Task: estimate the HSE06@PBE result for GeSi2N4 (P21/m).
Answer: calculated band gap 5.08 eV

Task: estimate the DFT-PBE result for layered α-LiAlO2.
Answer: calculated band gap 6.41 eV

Task: estimate the HSE06@PBE result for a sheet of InBr (Cmcm) (1 layer).
Answer: calculated band gap 3.20 eV
When bulk InBr (Cmcm) is measured, the band gap is 2.13 eV (single crystal, 2 K, wavelength-modulated absorption).

Q: What does optB88-vdW give for a (10-10)-cut slab of intermetallic SnCu (thickness ≈ 7 Å, Au substituted for the outermost Sn)?
A: The calculated band gap is 0.00 eV.

Q: What does DFT (LDA) give for the (010) surface of Ge3SSeTe (Cm) (4.0 Å film)?
A: The calculated band gap is 1.08 eV.

Q: What does DFT-PBE give for the (001) surface of γ-TiCu (P4/nmm) (11.8 Å film)?
A: The calculated band gap is 0.00 eV.

Q: What does DFT-r2SCAN give for a (100) slab of Ge3Si2C (Imm2) (film thickness 3.6 Å)?
A: The calculated band gap is 1.01 eV.

Task: estimate the DFT-PBEsol result for a (11-20)-cut slab of Hf (thickness ≈ 10 Å, Zr substituted for the outermost Hf).
Answer: calculated band gap 0.00 eV

Q: What does DFT-r2SCAN give for intermetallic ScTaNb2Re2 (Imm2)?
A: The calculated band gap is 0.00 eV.

Task: estimate the DFT-PBEsol result for a (0001) slab of beta-Si3N4 (film thickness 7.3 Å).
Answer: calculated band gap 1.93 eV
When bulk Si3N4 (amorphous) is measured, the band gap is 5.0 eV (approximate value).

Q: What does DFT-r2SCAN give for a (110) slab of zinc-blende BP (F-43m) (film thickness 14.4 Å)?
A: The calculated band gap is 0.60 eV.
Experimentally, bulk BP (zincblende, F-43m) has a band gap of 2.1 eV (300 K).

Q: What does DFT-HSE06 give for a (100) slab of intermetallic RuAl2 (I4/mmm) (film thickness 12.5 Å)?
A: The calculated band gap is 0.00 eV.
In experiments on bulk RuAl2 (Fddd), the band gap is 0.3 eV (polycrystal, 95% dense, Arrhenius fit of resistivity above 500 K).